First-principles data

| Compound | Space group | System | Method | Mean atomic volume [A^3/atom] | lab value |
|---|---|---|---|---|---|
| rhombohedral MgZnIn<sub>4</sub>Se<sub>8</sub> | R3m, rhombohedral | - | PBEsol | 25.2 | - |
| monoclinic HfTi<sub>2</sub>PdNi<sub>3</sub>P<sub>4</sub> | Pm, monoclinic | pressurized to 6 GPa | r2SCAN | 13.7 | - |
| WMo5N3 | P3m1 | - | HSE06 | 11.7 | - |
| tetragonal Sn<sub>2</sub>Cd<sub>2</sub>SeTe<sub>3</sub> | I4/mmm, tetragonal | - | r2SCAN | 28.9 | - |
| orthorhombic Sr<sub>2</sub>LiAgIn<sub>4</sub>Si<sub>2</sub> | Amm2, orthorhombic | - | r2SCAN+SOC | 24.1 | - |
| triclinic C<sub>30</sub>H<sub>12</sub>O<sub>4</sub> | P-1, triclinic | pressurized to 2 GPa | rVV10 | 8.7 | C30H12O4 (P-1) at ambient pressure: volume = 9.64 Å³/atom (100 K, diffraction) |
| C6H14AgN4O12 | P-1 | +2% biaxial strain in the (001) plane | rVV10 | 9.5 | - |
| trigonal Pb<sub>6</sub>Se<sub>5</sub>Te | P-3m1, trigonal | - | r2SCAN | 30.3 | - |
| tetragonal Li<sub>8</sub>Ge | I4/mmm, tetragonal | - | PET-OMat-S (machine-learned potential) | 17.4 | - |
| orthorhombic VCu<sub>3</sub> | Pmmn, orthorhombic | - | MACE-MPA-0 (machine-learned potential) | 12.6 | - |
| orthorhombic Co<sub>2</sub>Ge | Pnma, orthorhombic | uniaxially strained by -0.8% along [010] | PBEsol | 11.1 | - |
| monoclinic Hf<sub>3</sub>Si<sub>3</sub>N<sub>8</sub> | C2, monoclinic | - | PBEsol | 11.5 | - |